DFT results

Q: What does r2SCAN meta-GGA give for B2PSb [R3m, No. 160] (-1% uniaxial strain parallel to [11-20]) (remark: without LO-TO splitting)?
A: The ω_max(Γ) is 784 1/cm.

Q: What does GGA-PBEsol give for TaRhPb [F-43m, No. 216] (remark: without LO-TO splitting)?
A: The ω_max(Γ) is 207 1/cm.

Q: What does MACE-MPA-0 (machine-learned potential) give for Pb2CdSnSe4 [R3m, No. 160] (-0.8% uniaxial strain parallel to [0001]) (remark: without LO-TO splitting)?
A: The ω_max(Γ) is 165 1/cm.

Task: estimate the r2SCAN meta-GGA result for InGaAl2Sb4 [P-4m2] (at 3 GPa) (remark: without LO-TO splitting).
Answer: ω_max(Γ) 346 1/cm

Q: What does GGA-PBEsol give for PdNi2Ga [P4/mmm] (on the lattice of PdNi2Al) (remark: without LO-TO splitting)?
A: The ω_max(Γ) is 272 1/cm.

Q: What does r2SCAN meta-GGA give for cubic perovskite SrTiO3 (shear strain of +1.12% between the [110] and [001] directions) (remark: without LO-TO splitting)?
A: The ω_max(Γ) is 540 1/cm.
As measured, unstrained SrTiO3 (cubic perovskite, Pm-3m) has a highest zone-centre phonon of 546 cm⁻¹ (earlier experimental reports).

Q: What does PET-OMat-S (machine-learned potential) give for InScAl2Sb4 [I-4, No. 82] (remark: without LO-TO splitting)?
A: The ω_max(Γ) is 287 1/cm.

Q: What does vdW-DF-C09 give for Mg2CdI6 [C2/m, No. 12] (remark: without LO-TO splitting)?
A: The ω_max(Γ) is 251 1/cm.

Task: estimate the HSE06 hybrid DFT result for Ba4Zn [I4/m, No. 87] (remark: without LO-TO splitting).
Answer: ω_max(Γ) 93 1/cm

Q: What does r2SCAN meta-GGA give for TaIrSi [F-43m, No. 216] (remark: without LO-TO splitting)?
A: The ω_max(Γ) is 288 1/cm.

Task: estimate the MACE-MPA-0 (machine-learned potential) result for Li2CaCd2Te4 [C2/m] (remark: without LO-TO splitting).
Answer: ω_max(Γ) 243 1/cm

Task: estimate the r2SCAN meta-GGA result for Hg2Cd4SeTe5 [P3m1] (remark: without LO-TO splitting).
Answer: ω_max(Γ) 165 1/cm

Task: estimate the r2SCAN meta-GGA result for PdNi2AgSn2 [Cmmm] (remark: without LO-TO splitting).
Answer: ω_max(Γ) 245 1/cm

Q: What does GGA-PBEsol give for TaNb2Cr2Mo [Cmmm, No. 65] (remark: without LO-TO splitting)?
A: The ω_max(Γ) is 262 1/cm.

Task: estimate the PET-OMAD-S (machine-learned potential) result for IrIn2 [Fm-3m, No. 225] (remark: without LO-TO splitting).
Answer: ω_max(Γ) 147 1/cm

Task: estimate the PET-MAD-S 1.6 (machine-learned potential) result for TiMo2Si2C5 [P3m1, No. 156] (remark: without LO-TO splitting).
Answer: ω_max(Γ) 817 1/cm